compound	symmetry	system	measured	functional	remark	result
Ge3Sn3Si2	Cm	-	-	r2SCAN	-	near-Fermi-level density of states (DOS, window half-width ≈ 0.4 eV) 0.059 states/eV per atom
thortveitite-type In2Ge2O7	C2/m	-	band gap 4.43 eV	revPBE	-	calculated energy band gap 1.87 eV
Ba₂ZnMoO₆	Fm3̄m	-	-	PBEsol0	-	calculated lowest direct band-gap energy E_dir 4.318 eV
In₂AlGaO₆	Cm	-	-	PBE	-	V/N 12.2 A^3/atom
fluorite-type AuGa₂	-	(111) surface, 7.0 Å thick	-	PBEsol	-	near-Fermi-level density of states (DOS, window half-width ≈ 0.2 eV) 0.406 states/eV per atom
InAl₂GaO₆	R3	-	-	PBE	-	mass per unit volume 5.554 g/cm3; average nearest-neighbour interatomic distance 1.926 Å; unit cell dimension a 5.067 Å; c 13.49 Å; mean bond length at the Ga site for 6-fold coordination 2.036 Å; mean bond length at the Al site for 6-fold coordination 1.956 Å
Ag	-	(001) film, about 10 Å thick, with Fe for the outermost Ag	-	PBEsol	-	total magnetic moment per atom 1.22 μB/atom
TaNbC2	Pmm2	-	-	PBEsol	-	unit cell dimension a 2.858 Å; lattice parameter b 3.027 Å; c 5.243 Å
ScGaF₆	R3̄	-	-	PBE	-	B0 20 GPa
ordered Ge₀.₅Si₀.₅O₂	Cmmm	subjected to +2% equibiaxial strain parallel to (001), a {001} plane of the underlying tetragonal lattice	-	PBE0@PBE	-	calculated max. energy gap near EF 5.566 eV; calculated ε(lowest unoccupied) − ε(highest occupied) 5.566 eV
magnesium metagermanate ilmenite	-	(0001) surface, 9.2 Å thick	-	PBEsol	-	surface energy σ 1.03 J/m²
Pb₄Te₂SSe	Pmmm	-	-	r2SCAN	-	mean bond length at the Te site for 6-fold coordination 3.166 Å
europium(II) oxide	-	(110) slab, thickness ≈ 9 Å, Y substituted for the outermost Eu	-	r2SCAN	doubtful	near-Fermi-level density of states (DOS, window half-width ≈ 0.2 eV) 0.577 states/eV per atom; spin polarization around the Fermi energy 76.23 %
ordered Ba₀.₅Sr₀.₅F₂	R3̄m	(112̄0) surface, 6.4 Å thick	-	PBE	-	E_vac − E_CBM 0.98 eV
InGa₂AlSb₃As	Cm	-	-	PBEsol	doubtful: it includes the strain energy of another functional's geometry	enthalpy of mixing ΔH_mix from the Cm end members InGa₂AlSb₄ and InGa₂AlAs₄ 33.39 meV atom⁻¹
D022 niobium trialuminide	-	(100) surface, 7.7 Å thick	-	PBEsol	-	near-Fermi-level density of states (DOS, window half-width ≈ 0.2 eV) 0.586 states/eV per atom
ordered Ge₀.₈₇₅Si₀.₁₂₅	R3m	neutral vacancy on the germanium sublattice (site 4 of 7), 32-atom supercell	-	LAK	-	calculated ε(lowest unoccupied) − ε(highest occupied) 0.000 eV
LiIn₂	P3̄m1	(0001) surface, 14.4 Å thick	-	PBE+D3(BJ)	-	near-Fermi-level density of states (DOS, window half-width ≈ 0.2 eV) 0.392 states/eV per atom
SrAuSi₃	I4mm	(100) surface, 6.6 Å thick	-	LDA	-	vacuum work function 3.92 eV
Bi₃SbSe₆	-	nanosheet	-	PBE	doubtful	E_vac − E_CBM 4.99 eV
ordered CdS₀.₂₅Se₀.₇₅	Cm	neutral selenium-on-sulfur antisite, 32-atom supercell, referenced to the pure elements	-	MACE-MPA-0 (machine-learned potential)	-	formation energy E_f -0.01 eV
ordered CdTe₀.₇₅Se₀.₂₅	Pm3̄m	-	-	PET-OMat-S (machine-learned potential)	doubtful: the cell and its end members may not have kept one structure	enthalpy of mixing ΔH_mix from the Fm3̄m end members CdTe and CdSe 22.76 meV atom⁻¹
cubic strontium titanium oxide	Pm3̄m	hafnium incorporated on the titanium sublattice, 1 out of 7	-	PET-OMat-S+D3(BJ) (machine-learned potential)	-	substitution energy -0.98 eV
HgCdSTe	P3m1	(112̄0) surface, 8.7 Å thick	-	HSE06	-	calculated energy band gap 1.88 eV
ferroelectric LiTaO3	R3c	neutral H interstitial, 40-atom cell, from the pure elements	-	MS2	doubtful: it includes the strain energy of another functional's geometry	formation energy E_f 1.61 eV
magnesium metavanadate	C2/m	-	volume 11.28 Å³/atom (diffraction)	PET-OMAD-S (machine-learned potential)	-	V/N 13.1 A^3/atom
MgCdZn₂O₄	P3m1	(112̄0) surface, 8.3 Å thick	-	PBEsol	-	surface energy σ 0.94 J/m²
ordered Hf₀.₇₅Zr₀.₂₅S₂	P3̄m1	nanosheet, N = 2 layers	-	WC	-	CBM effective mass 0.42 m_0
famatinite Cu₃SbS₄	-	zinc incorporated on the copper sublattice (site 2 of 2), Zn doping level: 16.7%	-	LDA	-	near-Fermi-level density of states (DOS, window half-width ≈ 0.4 eV) 0.329 states/eV per atom
NiFe	Pmma	(001) surface, 17.2 Å film	-	EAM (force field)	doubtful	surface energy σ 1.65 J/m²
Ti2ZrS6	P-3m1	Bi substituting for Zr, 1 in 4	-	PBE+D3(BJ)	doubtful	total spin moment per cell 0.394 μ_B; largest on-site spin moment 0.040 μ_B
FeRu₃Zn₂Ge₂	I4mm	-	-	PBEsol	doubtful: it includes the strain energy of another functional's geometry	enthalpy of mixing ΔH_mix from the P4/mmm end members Ru₂ZnGe and Fe₂ZnGe 0.611 meV atom⁻¹